| compound | space group | case | functional | remark | result | observed |
|---|---|---|---|---|---|---|
| KBiS2 | Cmmm | P2/m order with 67% unlike pairs | MACE-MPA-0+D3(BJ) (machine-learned potential) | - | volume 25 Å³ per atom | KBiS2 (R-3m): volume = 27.18 Å³/atom (293 K, diffraction) |
| SrAl2SnO6 | Imm2 | - | r²SCAN | doubtful: it includes the strain energy of another functional's geometry | ΔEf -2.8 eV per atom | - |
| Bi1 Ge1 S4 Sb1 | - | two-dimensional crystal | WC | doubtful: so small a gap may close between the k-points | calculated Eg 0.0 eV | - |
| PbCaHf2O6 | P4/mmm | - | GGA-PBEsol | - | lattice constant a 5.777 angstrom; lattice parameter c 4.084 angstrom; density ρ 8.533 g/cm3; mean nearest-neighbour distance 2.208 angstrom; minimum first-shell coordination distance d_min of Ca 2.858 angstrom; distance from calcium to the furthest atom in its first coordination sphere 2.888 angstrom | - |